Calculations on trigonal ZrSrSeO₆ (P312) (keeping the SrZrTeO₆ lattice) with DFT-PBEsol yield a calculated electronic band gap of 1.7 eV.
Calculations on PdPtNi2Si4 (P1) (P1 order with 67% unlike pairs) with hybrid DFT (HSE06) (remark: doubtful: it includes the strain energy of another functional's geometry) yield a heat of formation of -0.6 eV per atom.
With DFT-PBEsol, we obtain for hexagonal TiNb₄C₃ (P6₃/mmc) (P = 8 GPa) a calculated electronic band gap of 0.0 eV.
With PET-MAD-S 1.6+D3(BJ) (machine-learned potential), we obtain for trigonal Al₃Ga₃In₂As₈ (P3m1) (P3m1-ordered, unlike-pair fraction 40%) a volume per atom of 24 A^3/atom.
Calculations on tetragonal Zn₂GaZr (I4/mmm) with DFT (r2SCAN) yield a mass density of 7.165 g cm⁻³, an average nearest-neighbor distance of 2.811 Å, an a-axis length of 3.976 Å, a c lattice constant of 8.556 Å and an average nearest-neighbor distance at the 12-coordinate Zn site of 2.884 Å.
With DFT (r2SCAN), we obtain for cubic ZnPd₄La (F-43m) a mass density of 9.582 g cm⁻³, an average nearest-neighbor distance of 2.824 Å, an a-axis length of 7.587 Å and a shortest distance between palladium and a neighbouring atom of 2.664 Å.
Calculations on cubic Cu₃V₄YO₁₂ (Im-3) with mTASK yield a magnetization M of 0.1 μB/atom.
With DFT-PBEsol, we obtain for MgScAg2 (P4/mmm) a heat of formation of -0.3 eV per atom.
Calculations on monoclinic MgSiO₃ (magnesium metasilicate) (P2₁/c) with hybrid DFT (HSE06) yield an effective mass of electrons of 0.43 m_e.
Calculations on tetragonal In₆Co (P4/mmm) (uniaxial strain ε = +2% along [100]) with DFT-PBEsol yield a volume per atom of 23 A^3/atom.
Calculations on orthorhombic Cu₄Pd (Immm) with RPA@r2SCAN yield a heat of formation of -0.1 eV per atom.
With DFT (LDA), we obtain for orthorhombic CoCu₂I₄ (Fmm2) ((001) biaxial strain, ε∥ = +2.25%, ε⊥ = 0) a maximum spin magnetic moment on a single atom of 2.142 μB.
Calculations on monoclinic C₁₄H₄Te₁₂ (P2₁) with r2SCAN+D3(BJ) yield a heat of formation of 0.6 eV per atom.
With CHGNet 0.3.0 (machine-learned potential), we obtain for B2 nickel monoaluminide a volume per atom of 12 A^3/atom. In experiments on NiAl (Pm-3m), the volume is 11.96 Å³/atom (diffraction).
With DFT (r2SCAN), we obtain for Cs2RbTaS2Se2 (P2) a hole effective mass (harmonic mean over directions) of 1.901 m_e and a ΔE relative to the Fmm2 configuration of -2.431 meV atom⁻¹.
With DFT (r2SCAN), we obtain for tetragonal V₂Ba₃O₇ (I4/mmm) (opposite spins on successive (100) layers) a near-Fermi-level density of states (DOS, window half-width ≈ 0.4 eV) of 0.321 states/eV per atom, a maximum spin magnetic moment on a single atom of 1.040 μB and a relative energy vs. FM start of 1.13 meV per V atom.
Calculations on rhombohedral Ge₄STe₃ (R3m) with rSCAN (remark: doubtful: it includes the strain energy of another functional's geometry) yield a heat of formation of 0.0 eV per atom.
Calculations on Ni2In (Fd-3m) with PBEsol+DMFT yield a largest lasting magnetic moment of any d shell in the paramagnetic regime of 0.189 μB, a maximum short-time (τ = 0) d-shell moment of 1.013 μB and a quasiparticle mass enhancement factor m*/mb of 1.716.
Calculations on monoclinic CuMgF₆ (C2/m) with PBEsol+DMFT yield a largest lasting magnetic moment of any d shell in the paramagnetic regime of 0.677 μB, a maximum short-time (τ = 0) d-shell moment of 1.275 μB and a quasiparticle mass enhancement factor m*/mb of 2.113.
With DFT-PBEsol, we obtain for triclinic In₂K₂IBr₅ (P1) a Debye temperature (elastic) of 117.5 K.
With DFT (r2SCAN), we obtain for rhombohedral SmRbO₂ (R-3m) (remark: doubtful: it includes the strain energy of another functional's geometry) a heat of formation of -2.7 eV per atom.
With PET-OMat-S (machine-learned potential), we obtain for trigonal KCsGe₂Sb₂ (P3m1) a volume per atom of 35 A^3/atom.
With optB88-vdW, we obtain for rhombohedral ZnIr₂Sc₄ (R-3m) (remark: doubtful: it includes the strain energy of another functional's geometry) a heat of formation of -0.8 eV per atom.
With DFT (r2SCAN), we obtain for orthorhombic In₄P₂BiSb (Pmm2) (uniaxial strain ε = -1% along [100]) a volume per atom of 31 A^3/atom.